DFT results

When rhombohedral Mg2ZrGeO6 (R3) is calculated with rigid-ion Morse (force field), the atomic volume is 11 Å^3/atom.
When monoclinic InVP2Br2 (Pm) is calculated with PBE+D3(BJ), the density is 5.088 g/cc, the avg. NN distance rNN is 2.505 angstrom, the a-axis length is 5.464 angstrom, the b lattice parameter is 3.513 angstrom, the c-axis lattice parameter is 6.595 angstrom and the ∠(a, c) of the conventional cell is 92.47 deg.
When tetragonal ordered SnSe0.5Te0.5 (P4/mmm) (+2.25% biaxial strain in the (100) plane) is calculated with r2SCAN+rVV10, the strain energy per atom is 8.561 meV atom⁻¹ and the average in-plane stress (tensile positive) is 1.939 GPa.
We ran DFT (r2SCAN) on a sheet of ordered W0.5Mo0.5S2 (-0.75% biaxial strain in its plane) and found that its ionization potential (IP) is 6.0 eV.
We ran DFT-PBEsol on rhombohedral ordered In0.2Ga0.8As0.4Sb0.6 (R3m) (+2% biaxial strain in the (0001) plane) and found that its atomic volume is 28 Å^3/atom.
When trigonal ordered Mg0.5Zn0.5O (P3m1) (-3% biaxial strain in the (0001) plane) is calculated with DFT-PBEsol, the calculated smallest direct gap is 1.697 eV. In experiments on Mg0.5Zn0.5O (alloy, P63mc), the band gap is 4.5 eV (film).
When hexagonal In2AlB3P6 (P-6) is calculated with rev-vdW-DF2, the density is 3.182 g/cc, the avg. NN distance rNN is 2.010 angstrom, the a-axis length is 6.355 angstrom, the c-axis lattice parameter is 7.086 angstrom and the first-shell ⟨d⟩ at the P site is 1.910 angstrom.
When a sheet of ReSSe is calculated with DFT (LDA) (remark: doubtful), the electron work function is 4.5 eV.
We ran r2SCAN+SOC on tetragonal MoReS6 (P4/m) and found that its average DOS within approximately ±0.2 eV of the Fermi level is 0.337 states/eV per atom.
When orthorhombic KNaTe (Pnma) is calculated with DFT-PBEsol (remark: without LO-TO splitting), the top zone-centre optical mode is 174 cm-1.
When marcasite-type iron diselenide (Pnnm) is calculated with DFT-PBEsol, the wavenumber of the lowest-lying optical phonon at the Brillouin zone centre (negative if imaginary) is 149.4 cm-1.
We ran DFT-PBE on VHfNbO6 (Cm) and found that its Hf-site bond length averaged over the 6 nearest neighbours is 2.091 angstrom.
When trigonal SnPb2Se2Te (P-3m1) is calculated with SevenNet-l3i5 (machine-learned potential), the wavenumber of the lowest-lying optical phonon at the Brillouin zone centre (negative if imaginary) is 27.15 cm-1.
When hexagonal HfMo2N3 (P63/mmc) is calculated with DFT-PBEsol, the atomic volume is 10 Å^3/atom.
When orthorhombic Ag4Cu3Al (Pmm2) (+3% biaxial strain in the (100) plane) is calculated with CHGNet 0.3.0 (machine-learned potential), the atomic volume is 16 Å^3/atom.
We ran PET-MAD-S 1.6+D3(BJ) (machine-learned potential) on InAlO3 (Cc) (+1.5% uniaxial strain along [010]) and found that its atomic volume is 15 Å^3/atom.
We ran DFT-PBE on Se3MoO12 (P4mm) and found that its formation energy per atom is -0.3 eV per atom.
We ran DFT-PBEsol on rhombohedral BiIn3O6 (R3) (-1% biaxial strain in the (11-20) plane) and found that its strain energy per atom is 1.836 meV atom⁻¹ and its average in-plane stress (tensile positive) is -1.955 GPa.
When cubic NiCu3 (Pm-3m) is calculated with DFT (LDA), the calculated bandgap is 0.0 eV. When Cu0.75Ni0.25 (alloy, Fm-3m) is measured, the band gap is 0 eV (metallic, no gap).
When WReS2Se2 (P-6m2) (+1.6% biaxial strain in the (11-20) plane) is calculated with DFT (LDA), the average DOS within approximately ±0.2 eV of the Fermi level is 0.392 states/eV per atom.
When orthorhombic Ga5AlP6 (C222) (-1.2% biaxial strain in the (001) plane) is calculated with PBEsol+D3(BJ), the calculated smallest direct gap is 1.525 eV.
When orthorhombic Fe4O3F5 (Amm2) (-2.25% uniaxial strain along [010]) is calculated with DFT-PBEsol, the largest local magnetic moment (spin contribution) is 3.739 μB.
When defect chalcopyrite zinc selenogallate is calculated with DFT-PBEsol, the calculated bandgap is 1.4 eV. Experiment gives ZnGa2Se4 (I-4) a band gap of 2.2 eV (defect chalcopyrite, 298 K, approximate).
When a sheet of ordered InTe0.5Se0.25S0.25 (+1.5% uniaxial strain along a shortest lattice vector) is calculated with r2SCAN+rVV10 (remark: doubtful), the ionization potential (IP) is 5.6 eV.
When InBPAs (Pmm2) is calculated with PBE+D3(BJ) (remark: doubtful: it includes the strain energy of another functional's geometry), the formation energy per atom is 0.1 eV per atom.
We ran DFT-PBEsol on GeSi5 (I-4m2) (-0.5% biaxial strain in the (110) plane) and found that its out-of-plane strain normal to (110) is 0.396 %.
We ran HSE06@PBE on trigonal ordered Ge0.5Sn0.5O2 (P-3m1) (at 2 GPa) and found that its calculated bandgap is 3.3 eV.
We ran PET-OMat-S (machine-learned potential) on normal spinel dimagnesium titanate (Fd-3m) (on the lattice of Fe2TiO4) and found that its polycrystalline longitudinal elastic wave velocity vl is 7.717 km/s, its polycrystalline transverse sound velocity is 4.322 km/s and its Debye temperature from elastic constants is 634.8 K. In experiments on unstrained Mg2TiO4 (spinel, Fd-3m), the longitudinal speed of sound is 8.48 km/s (polycrystal) and the transverse speed of sound is 4.67 km/s (polycrystal).
We ran SevenNet-l3i5 (machine-learned potential) on rhombohedral ordered Ge0.75Sn0.25 (R3m) (-1.5% uniaxial strain along [11-20]) and found that its atomic volume is 26 Å^3/atom.
We ran rigid-ion Morse (force field) on orthorhombic ZrSiO4 (zirconium(IV) silicate) (Ima2) (at 3 GPa) and found that its atomic volume is 19 Å^3/atom. In experiments on ZrSiO4 (I41/amd) at ambient pressure, the volume is 10.94 Å³/atom (diffraction).
We ran rev-vdW-DF2 on trigonal ordered HfS0.25Se1.75 (P3m1) (+1% biaxial strain in the (0001) plane) and found that its a-axis length is 3.770 angstrom, its density is 7.140 g/cc, its avg. NN distance rNN is 2.665 angstrom, its d_min(S–first shell) is 2.566 angstrom, its distance from sulfur to the furthest atom in its first coordination sphere is 2.566 angstrom and its out-of-plane strain normal to (0001) is -0.376 %.
We ran SevenNet-l3i5 (machine-learned potential) on BaSrHfPbO6 (F-43m) and found that its atomic volume is 15 Å^3/atom.